Simulation summary

PW91 run on HgZnSeSO8 (Pm) finished: V/N = 13 Å³/atom
r2SCAN meta-GGA run on NiTiGeSi (#31) finished: V/N = 14 Å³/atom
SevenNet-l3i5 (machine-learned potential) run on Y2O3 (yttrium(III) oxide) (#167) finished: V/N = 15 Å³/atom; vs observed: Y2O3 (Ia-3): volume = 14.89 Å³/atom (diffraction)
DFT (PBEsol) run on InSc5N6 (#12) finished: V/N = 11 Å³/atom